DFT results

[diffusion Monte Carlo on cohesion (with LDA's fixed nodes, against r2SCAN)] sodium sulfate (Cmcm, orthorhombic): change in cohesive energy on going from DFT to diffusion QMC = -0.04 eV atom⁻¹
[derived from the RPA on the volume (on r2SCAN's orbitals)] InAsO4·H2O (P-1, triclinic): density (RPA) = 4.599 g/cc [experimental value: InAsO4(H2O) (triclinic): density 4.598 g/cm³ (calculated from X-ray cell)]
[r2SCAN+U] delafossite AgFeO2 (R-3m): EFM − E_min (minimum over collinear and non-collinear orders) = 12 meV per magnetic atom
[DFT-r2SCAN] GaCo4Fe7 (P-1, triclinic): calculated energy band gap = 0.00 eV
[LDA, by a search for non-collinear orders] D019 GaMn3 (P63/mmc, hexagonal): net magnetic moment (non-collinear calculation) = 0.00 μB per formula unit
[r2SCAN+DMFT at 600 K with a fixed double counting] Ni2CaSiAs (I4mm, tetragonal): spectral weight on magnetic ions normalised to the total at the poorer edge of the DMFT energy gap, assigned 0 if there is no gap or a broad band sets it = 0.00 %
[DFT-r2SCAN] CaSrGe (Pnma, orthorhombic): shear modulus μ = 24 GPa, Young's modulus = 60 GPa
[DFT-HSE06] VSnO4 (P2/c, monoclinic): maximum atomic magnetic moment μ_max = 0.78 Bohr magnetons, saturation magnetisation μ_0M_s = 0.00 T, energetic preference for ferromagnetism over the lowest-lying alternative ordering = -30 meV per magnetic atom
[r2SCAN with spin-orbit coupling in second variation] tetragonal diiron boride (I4/mcm, tetragonal): r2SCAN m_orb at the site with the largest local moment = 0.056 Bohr magnetons
[DFT-PBEsol] A15 GaNb3(211): surface energy γ = 2.14 J/m2
[DFT-r2SCAN] Nb3P2 (P4/m, tetragonal): volume = 15.9 A^3/atom
[DFT-r2SCAN] Ga3Ti10Sb3 (Fmm2, orthorhombic): volume = 17.3 A^3/atom
[DFT-r2SCAN] sulvanite copper niobium sulfide: heat of formation = -0.71 eV atom⁻¹
[r2SCAN+U] tusionite (MnSnB2O6): shear modulus μ = 73 GPa, Young's modulus = 189 GPa
[DFT-r2SCAN] Ru2SrO6 (P-31m, trigonal): volume = 13.8 A^3/atom
[DFT-r2SCAN] Mn2CoGe (I-4m2): magnetic moment per atom = 0.25 μB per atom [experimental value: Mn2CoGe (F-43m): saturation moment per atom 0.7475 μB (polycrystal, 5 K, SQUID)]
[r2SCAN+rVV10] BaSeF(111) (C2/m, monoclinic): IP = 4.40 eV
[DFT-r2SCAN] Cr4AlCuS8 (F-43m, cubic): heat of formation = -1.07 eV atom⁻¹
[DFT-r2SCAN] ThPS (P4/nmm): shear modulus μ = 52 GPa, Young's modulus = 133 GPa
[DFT-r2SCAN] GdZnAlGe2 (P3m1) (remark: the magnetic order is undecided): maximum atomic magnetic moment μ_max = 7.03 Bohr magnetons, saturation magnetisation μ_0M_s = 0.79 T, absolute spin polarisation at the Fermi level = 61 %, energetic preference for ferromagnetism over the lowest-lying alternative ordering = -1 meV per magnetic atom
[PBEsol+DMFT at 600 K with U = 3.1 eV and J = 0 eV, paramagnetic] Nb3Sr2Li2O10 (I4/mmm, tetragonal), u: 3.1, j: 0.0, double counting: following, bands: pbesol, kelvin: 600: gap in the paramagnetic DMFT spectral function = 0.0 eV, m*/m_DFT from DMFT = 1.15, linear specific-heat coefficient γ (DMFT, per f.u.) = 10.4 mJ/(mol K²), maximum persistent local magnetic moment along one axis in the paramagnetic state (DMFT) = 0.16 Bohr magnetons, largest equal-time local moment along one axis in DMFT = 1.379 Bohr magnetons
[DFT-r2SCAN] AlZn2CuTe4 (I-42m, tetragonal): magnetic moment per atom = 0.00 μB per atom
[DFT-r2SCAN] Co3Fe2Ge (P-3m1, trigonal): magnetic moment per atom = 1.82 μB per atom
[DFT-r2SCAN] InAsS4 (I-4, tetragonal): mass per unit volume = 3.33 g/cc, energy relative to the most stable decomposition products = 75 meV atom⁻¹, E_coh = 3.16 eV atom⁻¹
[DFT-r2SCAN] CuRbO (I4/mmm, tetragonal): volume = 21.8 A^3/atom [experimental value: volume 22.04 Å³/atom (diffraction)]
[DFT-r2SCAN] Nb3CaO8(110) (Cm, monoclinic): surface energy γ = 0.71 J/m2
[AFQMC on cohesion (against r2SCAN)] Ca3SiBr2 (C2/m, monoclinic): change in cohesive energy on going from DFT to auxiliary-field QMC = -0.13 eV atom⁻¹
[DFT-HSE06] YBaSi4N7 (P63mc, hexagonal): calculated energy band gap = 4.24 eV [experimental value: optical gap 4.9 eV (for creating an exciton, at an unstated temperature, by diffuse reflectance)]
[DFT-r2SCAN] Ti6GeN (R-3m), (02-21) surface: surface energy γ = 2.24 J/m2
[DFT-r2SCAN] MoHf2Si2 (P4/mbm, tetragonal): mass per unit volume = 10.20 g/cc, energy relative to the most stable decomposition products = -26 meV atom⁻¹, E_coh = 6.38 eV atom⁻¹, electronic DOS g(EF) = 0.27 per eV per atom
[DFT-r2SCAN] MnLu2Se4 spinel: maximum atomic magnetic moment μ_max = 4.36 Bohr magnetons, saturation magnetisation μ_0M_s = 0.00 T, energetic preference for ferromagnetism over the lowest-lying alternative ordering = -5 meV per magnetic atom
[DFT-r2SCAN] AlIn2Pt5 (Pbam, orthorhombic): shear modulus μ = 39.6 GPa, Young's modulus = 111 GPa